Calculated properties

Calculations on Cs₅SeI₃ (space group P4/mmm) with r2SCAN+rVV10 yield a cell volume per atom of 48.2 Å^3/atom.
With DFT (r2SCAN), we obtain for LiTi2O4 (space group Imm2) a cell volume per atom of 9.9 Å^3/atom. Measurements on LiTi2O4 (Fd-3m) find a volume of 10.55 Å³/atom (diffraction).
With r2SCAN+U, we obtain for rock salt manganese(II) oxide a formation energy from the elements of -1.97 eV per atom. Experimentally, MnO (Fm-3m) has a formation enthalpy of -92 kcal/mol (manganosite, 298 K).
With DFT (r2SCAN), we obtain for VCr₂B₂ (space group Pmma) a largest local moment of 1.51 μ_B, a magnetisation μ0M of 0.00 T and an unsigned degree of spin polarisation at EF of 0.0 %.
With DFT (r2SCAN), we obtain for Ta₃Ni₄Ru₂Ga₃ (space group I4/mmm) a bulk modulus B of 226 GPa.
Calculations on Ti6Sb2H (space group P-4m2) with DFT (r2SCAN) yield a magnetic moment per atom of 0.48 μ_B/atom.
With r2SCAN+rVV10, we obtain for Zn₂SiTe₄ (space group I-42m) a formation energy from the elements of -0.33 eV per atom.
With DFT (r2SCAN), we obtain for SiNH (space group Iba2) a magnetic moment per atom of 0.00 μ_B/atom.